Computed values

| crystal | symmetry | case | functional | remark | result | lab value |
|---|---|---|---|---|---|---|
| ZnGa$_{4}$As$_{4}$S | R3m | - | HSE06 | - | highest vibration at Γ, without the longitudinal shift, in HSE06 347 cm⁻¹; scattering efficiency of the strongest Raman line between 150 and 450 cm⁻¹ in HSE06 800.1 10⁻⁹ per cm and steradian; scattering efficiency of all the Raman lines between 150 and 450 cm⁻¹, longitudinal ones aside, in HSE06 2944.8 10⁻⁹ per cm and steradian; share of the strongest Raman line between 150 and 450 cm⁻¹ in the spectrum's area, in HSE06 25 %; strongest Raman line between 150 and 450 cm⁻¹ in HSE06 275 cm⁻¹ | - |
| Mg2AsN3 | Cmc21 | - | r2SCAN | - | density 3.83 g/cm³; energy above competing phases -139 meV/atom; cohesive energy 4.10 eV/atom | - |
| Zn2MoO4(SeO3) | P21 | - | r2SCAN | - | lattice thermal conductivity along a at 300 K by the Boltzmann equation in r2SCAN 1.40 W/(m K); lattice thermal conductivity along b at 300 K by the Boltzmann equation in r2SCAN 1.07 W/(m K); lattice thermal conductivity along c at 300 K by the Boltzmann equation in r2SCAN 1.07 W/(m K); free path beyond which half of the heat is carried at 300 K by the Boltzmann equation in r2SCAN 11.9 nm; mean lattice thermal conductivity with one isotope of each element at 300 K by the Boltzmann equation in r2SCAN 1.19 W/(m K); share of the heat-carrying phonons' scattering that is by four-phonon collisions at 300 K by the Boltzmann equation in r2SCAN 24.9 % | - |
| Ti$_{3}$Ru$_{4}$Si | Im$\bar{3}$m | - | r2SCAN | - | formation energy -0.88 eV per atom | - |
| InTi$_{3}$N$_{2}$ | P6$_{3}$/mmc | - | r2SCAN with the coupling to phonons | - | Sommerfeld coefficient γ in r2SCAN 13.22 mJ/(mol K²) | - |
| Sr2Fe2O5 | Ima2 | - | r2SCAN+U, for one domain at 0 K | - | size of the longitudinal piezoelectric coefficient d along c 3.5 pC/N | - |
| AlB2-type HfB2 | P6/mmm | - | r2SCAN, for the best-conducting or the mean polarisation | above a zero of ε1 at 0.84 eV that is too damped to count | energy of the lowest plasmon for the best-conducting or the mean polarisation 21.99 eV | - |
| LaPtBr | P$\bar{3}$m1 | wavelength: 530, thickness: 600, diameter: 10, bias: 0.5, gap: HSE06, bands: hse06 | HSE06, with r2SCAN's spin-orbit correction | - | theoretical band gap in the photodiode 1.48 eV | - |
| PdS | P42/mmc | - | Meep, on r2SCAN | - | wire-grid extinction ratio at 365 nm 26.2 dB; wire-grid transmittance at 365 nm 65 % | - |
| Na3CuTe2 | Pnma | - | r2SCAN+rVV10 | - | density 4.04 g/cm³; energy above competing phases 43 meV/atom; cohesive energy 2.90 eV/atom | - |
| Ta2Al4C5 | R-3m | - | r2SCAN | - | spread of the superconducting gap over the Fermi surface in r2SCAN 23 %; coherence length without defects in r2SCAN 45 nm; London penetration depth without defects in r2SCAN 92 nm; product of λ and the phonons' mean square energy in r2SCAN 906 meV²; logarithmic mean energy of the phonons that couple in r2SCAN 14.4 meV | - |
| TiAl3-type TaNi$_{3}$ | - | - | r2SCAN | - | density 12.37 g/cm³; energy above competing phases -73 meV/atom; cohesive energy 5.79 eV/atom; states at Fermi level 0.36 per eV per atom | - |
| Tm$_{3}$Au$_{3}$Sb$_{4}$ | I$\bar{4}$3d | - | HSE06 | 4f levels left out | theoretical band gap 0.98 eV | - |
| BaCu(PO$_{4}$)F | P2$_{1}$2$_{1}$2$_{1}$ | - | r2SCAN+U | - | volume 13.0 Å³ per atom | - |
| YAuO2 | P63/mmc | - | Boltzmann equation in r2SCAN | - | share of the lattice thermal conductivity that is tunnelling between modes at 300 K by the Boltzmann equation in r2SCAN 1.68 %; ratio of the best direction's lattice thermal conductivity to the worst's at 300 K by the Boltzmann equation in r2SCAN 1.01; lattice thermal conductivity in its worst direction at 300 K by the Boltzmann equation in r2SCAN 8.93 W/(m K); mean width of the phonons, as a share of their frequency, at 300 K by the Boltzmann equation in r2SCAN 2.72 %; mean lattice thermal conductivity in r2SCAN at 300 K 9.01 W/(m K) | - |
| Zr$_{4}$Al$_{2}$S | Amm2 | - | r2SCAN+rVV10 | - | shear modulus 50 GPa; Young's modulus 130 GPa | - |
| CrTiVS$_{4}$ | Cm | - | r2SCAN | - | bulk modulus 77 GPa | - |
| Tb$_{2}$SeS | R$\bar{3}$m | - | r2SCAN | - | density 7.86 g/cm³; energy above competing phases -7 meV/atom; states at Fermi level 0.32 per eV per atom | - |
| OsSbSe | P2$_{1}$/c | - | AMSET (on r2SCAN's bands) | - | mobility of electrons in the photodiode 18.5 cm²/(V s); mobility of holes in the photodiode 47.1 cm²/(V s) | - |
| roterbärite (BiCuPdSe$_{3}$) | - | - | r2SCAN | - | net magnetic moment 0.00 μB per atom | - |
| Al$_{2}$HfO$_{5}$ | Cmcm | - | r2SCAN | - | density 5.87 g/cm³; energy above competing phases 96 meV/atom; cohesive energy 6.87 eV/atom | - |
| YRh$_{6}$P$_{4}$ | P$\bar{6}$ | (11$\bar{2}$1) slab | r2SCAN | - | surface energy 1.56 J/m² | - |
| CuGePS | Pca21 | - | r2SCANh | - | electronic permittivity 10.02; lowest optical vibration at Γ 69 cm⁻¹; highest vibration at Γ, with the longitudinal shift 411 cm⁻¹ | - |
| Ca3WO6 | P21/c | - | r2SCAN+rVV10 | - | density 5.23 g/cm³; energy above competing phases -50 meV/atom; cohesive energy 6.32 eV/atom | - |
| In$_{2}$Sn$_{5}$Bi$_{2}$ | C2/m | - | r2SCAN+rVV10 | - | volume 28.0 Å³ per atom | - |
| MnAl2O4 spinel | Fd-3m | - | Boltzmann equation in r2SCAN | without scattering by spins | ratio of the best direction's lattice thermal conductivity to the worst's at 300 K by the Boltzmann equation in r2SCAN 1.00; lattice thermal conductivity in its worst direction at 300 K by the Boltzmann equation in r2SCAN 17.30 W/(m K); mean lattice thermal conductivity in r2SCAN at 300 K 17.3 W/(m K) | - |
| bcc Fe | - | - | r2SCAN+rVV10 | - | net magnetic moment 2.64 μB per atom | saturation moment per atom 2.22 μB (magnetization) |
| SrSbO$_{2}$Cl | Cmcm | - | r2SCAN+rVV10 | - | formation energy -2.39 eV per atom | - |
| Ag2HgCl5 | C2/c | - | r2SCAN+rVV10 | - | density 4.86 g/cm³; energy above competing phases 58 meV/atom; cohesive energy 2.36 eV/atom | - |
| Al$_{2}$TeSe$_{2}$ | Cc | - | r2SCAN+rVV10 | - | density 4.19 g/cm³; energy above competing phases 46 meV/atom; cohesive energy 3.89 eV/atom | - |
| Mg$_{2}$CdTe$_{3}$ | Imm2 | (100) slab | r2SCAN+rVV10 | - | surface energy 0.44 J/m² | - |
| Ra$_{2}$Sn | Pnma | (100) slab | r2SCAN | - | surface energy 0.44 J/m² | - |